Computed values

Crystal	Space group	Case	Method	Remark	Result	lab value
In$_3$Ga$_{21}$Te$_{10}$Br$_2$S$_{12}$	P31m, no. 157	middle pair	rVV10	-	interaction energy of the pair (negative for attraction) 0.166 eV	-
Ti$_2$MoCo$_2$IrSi$_3$	Pm, no. 6	-	PET-OMat-S (machine-learned potential)	-	transverse speed of sound in a polycrystal 3.462 km/s; elastic Debye temperature 484.2 K	-
FeCo$_5$Ga$_6$	Immm, no. 71	(001)-oriented surface, 6.0 Å film	HISS	doubtful	spin polarisation near the Fermi level 12.20 %	-
CaCu$_4$P$_2$	P4$_2$/mnm, no. 136	(001)-oriented surface, 9.4 Å film	BLYP	-	work function 3.64 eV	-
BaPt2Sb2	C2/m	(110) surface, 14.3 Å film	vdW-DF2	-	work function 4.06 eV	-
Cs$_2$SeS$_2$	Cmc2$_1$, no. 36	neutral vacant Se site (Va$_\text{Se}$), 40-atom cell, from the pure elements	hybrid DFT (HSE06)	doubtful: it includes the strain energy of another functional's geometry	formation energy 0.83 eV	-
Ti2Nb2C3	P-1	neutral Nb-on-Ti antisite, 28-atom cell	r2SCAN+D3(BJ)	-	density of states within about 0.4 eV of the Fermi level 0.366 states/eV per atom	-
Mg$_2$TaN$_3$	C2/c, no. 15	(110)-oriented surface, 5.0 Å film	HSEsol	-	calculated smallest direct gap 2.875 eV	-
MgPb4S5	C2/m	Au substituting for Pb (site 1 of 2), 1 in 12	DFT (LDA)	doubtful: it includes the strain energy of another functional's geometry	substitution energy 2.49 eV	-
InGaZnO4	R3m	As substituting for Ga, 1 in 4	TM	-	calculated widest gap near the Fermi level 0.814 eV; calculated gap between filled and empty levels 0.814 eV	undoped InGaZnO4 (R-3m): band gap 3.27 eV (powder, optical gap)
Ru4IrRh3Co2	C2	-	DFT-PBEsol	-	formation energy 0.07 eV per atom	-
Th$_4$CuAg$_3$As$_4$O$_4$	I$\bar{4}$2m, no. 121	-	MACE-MPA-0 (machine-learned potential)	-	bulk modulus 110 GPa	-
PTe	C2/m	-	HSE06+D3(BJ)	-	calculated band gap 0.00 eV	-
W$_3$MoS$_5$Te$_3$	Pm, no. 6	neutral vacant Te site (Va$_\text{Te}$) (site 2 of 3), 24-atom cell, from the pure elements	optB88-vdW	doubtful: it includes the strain energy of another functional's geometry	formation energy 1.73 eV	-
Ti$_3$Sn	I4/mmm, no. 139	(100)-oriented surface, 4.0 Å film	DFT-PBEsol	-	density of states within about 0.2 eV of the Fermi level 1.279 states/eV per atom	-
CeSeCl	P4/nmm, no. 129	-	GAM	-	density of states within about 0.4 eV of the Fermi level 2.274 states/eV per atom; spin polarisation near the Fermi level 99.34 %; largest spin moment on one atom 1.073 μB	-